DFT results

HSE06+D3 gives Hg3As2BrCl (P1) a mean nearest-neighbour distance of Br of 2.538 Å.

SOGGA predicts that PbGe5 (P-4m2) has a near-Fermi-level density of states (DOS, window half-width ≈ 0.4 eV) of 0.144 states/eV per atom.

HSE06 gives BaSrCa2Zn (P4/mmm) a near-Fermi-level density of states (DOS, window half-width ≈ 0.2 eV) of 1.110 states/eV per atom.

SevenNet-0+D3(BJ) (machine-learned potential) gives CuCdI3 (C2/m) a polycrystalline shear modulus in the Voigt-Reuss-Hill approximation of 7.50 GPa, an E_Hill of 20.28 GPa and a Hill-averaged Poisson ratio of 0.351.

r2SCAN+D3(BJ)-ATM predicts that sodium hexafluorostannate (Na2SnF6) (P-31m) has an atomic volume of 13 Å^3/atom.

r2SCAN predicts that Ag2CdVTe4 (I-42m) (under uniaxial strain of -1.5% in the [001] direction) has a magnetic moment per atom of 0.1 μB per atom.

MACE-MPA-0 (machine-learned potential) predicts that WTi2MoC4 (R3m) has a formation energy from the elements of -0.4 eV per atom.

HSE06 predicts that Fr3Cs3H2Br4 (C2/m) has a calculated lowest direct band-gap energy E_dir of 3.763 eV.

LDA (VWN) predicts that HgAl2 (Fm-3m) (fixed AuAl2 cell) has a near-Fermi-level density of states (DOS, window half-width ≈ 0.2 eV) of 0.241 states/eV per atom and an average Fermi velocity of 9.243 10⁵ m/s.

HSE06 predicts that In3Al2P2Sb3 (R3m) has a softest optical mode frequency at q = 0 (negative if unstable) of 29.12 cm⁻¹.

PBEsol predicts that In7AlP8 (R3m) has a transverse acoustic velocity vT in polycrystalline form of 2.720 km/s and a Debye temperature derived from elastic moduli of 310.1 K.

HSE06 predicts that L11 PtCu (R-3m) (6 GPa) has a softest optical mode frequency at q = 0 (negative if unstable) of 112.3 cm⁻¹.

PBEsol predicts that RbMgBi (P4/nmm) has an atomic volume of 35 Å^3/atom.

PET-OMAD-S (machine-learned potential) predicts that molybdenum (Mo) (+1.6% equibiaxial strain in (111)) has an atomic volume of 16 Å^3/atom. As measured, unstrained Mo (Im-3m) has a volume of 15.57 Å³/atom (diffraction).

r2SCAN+SOC gives CaYIr2Rh2 (Imm2) a near-Fermi-level density of states (DOS, window half-width ≈ 0.4 eV) of 0.738 states/eV per atom and a mixing energy relative to CaYIr4 and CaYRh4 in the F-43m structure of -12.09 meV/atom.

M08-HX predicts that PtS (P42/mmc) (-0.8% biaxial strain in the (110) plane) has a calculated energy band gap of 4.2 eV. When unstrained PtS (P42/mmc) is measured, the band gap is 0.64 eV (thermal gap).